Calculated properties

| formula | symmetry | system | experimental value | functional | remark | result |
|---|---|---|---|---|---|---|
| trigonal TaNbC | P3m1, No. 156 | [1-100] axis strained uniaxially by -1% | - | DFT-PBEsol | - | density of states within about 0.2 eV of the Fermi level 0.302 states/eV per atom; mean Fermi velocity 3.207 10⁵ m/s; energy relative to the unstrained cell 1.697 meV/atom; uniaxial stress, positive in tension -3.446 GPa |
| orthorhombic TaNi₃Cu₃Ga | Pmmm, No. 47 | [100] axis strained uniaxially by -2.4% | - | DFT-PBEsol | - | density of states within about 0.2 eV of the Fermi level 1.049 states/eV per atom; energy relative to the unstrained cell 1.613 meV/atom |
| IrPt | Pm-3m | on the lattice of CoPt | - | LAK | - | density of states within about 0.2 eV of the Fermi level 1.201 states/eV per atom; mean Fermi velocity 4.361 10⁵ m/s |
| tetragonal PdIrAl₄ | P4/mmm, No. 123 | - | - | DFT (LDA) | - | density of states within about 0.2 eV of the Fermi level 0.435 states/eV per atom |
| cubic ScRuGa₂ | Fm-3m, No. 225 | - | - | revPBE | - | density of states within about 0.2 eV of the Fermi level 0.451 states/eV per atom; mean Fermi velocity 5.162 10⁵ m/s |
| orthorhombic TaWAs₂ | Pmm2, No. 25 | [001] axis strained uniaxially by -0.5% | - | DFT (LDA) | - | density of states within about 0.2 eV of the Fermi level 0.394 states/eV per atom; mean Fermi velocity 4.669 10⁵ m/s |
| monoclinic Cu₃In₅ | Pm, No. 6 | biaxially strained by -1% in the (001) plane | - | DFT-PBEsol | - | density of states within about 0.2 eV of the Fermi level 0.350 states/eV per atom; energy relative to the unstrained cell 1.381 meV/atom; mean in-plane stress, positive in tension -0.970 GPa |
| tetragonal BaFe2As2 | I4/mmm | -2.25% biaxial strain in the (110) plane | - | DFT-PBE | doubtful | density of states within about 0.2 eV of the Fermi level 0.623 states/eV per atom; energy relative to the unstrained cell 10.52 meV/atom; mean in-plane stress, positive in tension -3.821 GPa |
| tetragonal Mn₃Co₃Pt₂ | P4mm, No. 99 | biaxially strained by -2% in the (001) plane | - | DFT-PBE | not the ground state; doubtful | density of states within about 0.2 eV of the Fermi level 0.887 states/eV per atom; energy relative to the unstrained cell 7.357 meV/atom |
| Ta2Cu | P4/mmm | - | - | DFT-PBEsol | - | density of states within about 0.2 eV of the Fermi level 0.639 states/eV per atom; mean Fermi velocity 4.401 10⁵ m/s |
| tetragonal BaFe₂PbO₆ | P4/mmm, No. 123 | - | - | DFT-r2SCAN | - | density of states within about 0.2 eV of the Fermi level 0.143 states/eV per atom; spin polarisation near the Fermi level 64.49 %; largest spin moment on one atom 3.417 μB |
| tetragonal TaNiAl₂ | I-4m2, No. 119 | [001] axis strained uniaxially by -1.5% | - | optB86b-vdW | - | density of states within about 0.2 eV of the Fermi level 0.771 states/eV per atom; mean Fermi velocity 3.194 10⁵ m/s; energy relative to the unstrained cell 1.536 meV/atom; uniaxial stress, positive in tension -2.023 GPa |
| orthorhombic PdPb₂Zn | Pmm2, No. 25 | - | - | DFT-r2SCAN | - | density of states within about 0.2 eV of the Fermi level 0.354 states/eV per atom |
| cubic Nb | Im-3m, No. 229 | at a pressure of 2 GPa | - | vdW-DF-cx | - | density of states within about 0.2 eV of the Fermi level 1.465 states/eV per atom; mean Fermi velocity 5.784 10⁵ m/s |
| orthorhombic ordered Hf₀.₇₅Zr₀.₂₅ | Pmm2, No. 25 | biaxially strained by -2.4% in the (010) plane | - | WC | - | density of states within about 0.2 eV of the Fermi level 0.870 states/eV per atom; mean Fermi velocity 3.007 10⁵ m/s |
| monoclinic Pt₃Se₄Te₂ | C2/m, No. 12 | - | - | r2SCAN+rVV10 | - | density of states within about 0.2 eV of the Fermi level 0.247 states/eV per atom |
| WNb3 | R-3m | on the lattice of WMo3 | - | DFT-PBEsol | - | density of states within about 0.2 eV of the Fermi level 0.932 states/eV per atom; mean Fermi velocity 6.465 10⁵ m/s |
| Ti2HgC2 | P4mm | on the lattice of Ti2HgN2 | - | DFT-r2SCAN | doubtful | density of states within about 0.2 eV of the Fermi level 0.169 states/eV per atom |
| tetragonal Sr₂RhO₄ | I4/mmm, No. 139 | at a pressure of 6 GPa | - | DFT-r2SCAN | - | density of states within about 0.2 eV of the Fermi level 0.292 states/eV per atom; spin polarisation near the Fermi level -86.42 %; largest spin moment on one atom 0.702 μB |
| NiAl2 | P-3m1 | +1% biaxial strain in the (0001) plane | - | DFT-PBEsol | - | density of states within about 0.2 eV of the Fermi level 0.427 states/eV per atom; energy relative to the unstrained cell 2.081 meV/atom; mean in-plane stress, positive in tension 2.387 GPa |
| cubic Co₄N | Pm-3m, No. 221 | - | Co4N (Pm-3m): ordered moment = 1.75 μB (film, for Co, 17 K, polarised neutron reflectivity at 0.5 T) | DFT-PBEsol | - | density of states within about 0.2 eV of the Fermi level 1.316 states/eV per atom; spin polarisation near the Fermi level -78.55 %; largest spin moment on one atom 1.932 μB |
| cubic CoGe | F-43m, No. 216 | - | - | DFT (LDA) | - | density of states within about 0.2 eV of the Fermi level 0.589 states/eV per atom; energy relative to the C2/m structure 797.0 meV/atom |
| cubic ZrV₂ | Fd-3m, No. 227 | same cell size and shape as ZrFe₂ | - | PW91 | - | density of states within about 0.2 eV of the Fermi level 1.327 states/eV per atom |
| Hf4C3N | Pm-3m | - | - | DFT (LDA) | - | density of states within about 0.2 eV of the Fermi level 0.180 states/eV per atom |
| trigonal Pd₃AuSn₂ | P-3m1, No. 164 | [1-100] axis strained uniaxially by -1% | - | DFT-PBEsol | - | density of states within about 0.2 eV of the Fermi level 0.347 states/eV per atom; energy relative to the unstrained cell 0.415 meV/atom; uniaxial stress, positive in tension -0.860 GPa |
| Heusler MnPd₂Sb | - | - | ordered moment = 4.4 μB (for Mn, magnetic and neutron diffraction study) | PBE+D2 | - | density of states within about 0.2 eV of the Fermi level 0.413 states/eV per atom; mean Fermi velocity 5.659 10⁵ m/s; spin polarisation near the Fermi level -16.44 %; largest spin moment on one atom 4.047 μB |
| cubic LuYOsMg | F-43m, No. 216 | [110] axis strained uniaxially by +0.8% | - | DFT-PBEsol | - | density of states within about 0.2 eV of the Fermi level 0.593 states/eV per atom; mean Fermi velocity 4.605 10⁵ m/s; energy relative to the unstrained cell 0.317 meV/atom; uniaxial stress, positive in tension 0.678 GPa |
| rock salt NbC | Fm-3m, No. 225 | - | - | DFT-PBE | - | density of states within about 0.2 eV of the Fermi level 0.367 states/eV per atom; mean Fermi velocity 8.108 10⁵ m/s |
| trigonal InAuSb₂ | P3m1, No. 156 | - | - | LAK | - | density of states within about 0.2 eV of the Fermi level 0.620 states/eV per atom; mean Fermi velocity 5.609 10⁵ m/s |
| trigonal AuGaS₂ | P3m1, No. 156 | - | - | TPSS | - | density of states within about 0.2 eV of the Fermi level 0.138 states/eV per atom |
| Ni2In3 | P-3m1 | at 4 GPa | - | DFT-PBEsol | - | density of states within about 0.2 eV of the Fermi level 0.321 states/eV per atom |
| trigonal In₂S₂Se | P-3m1, No. 164 | - | - | r2SCAN+rVV10 | - | density of states within about 0.2 eV of the Fermi level 0.196 states/eV per atom |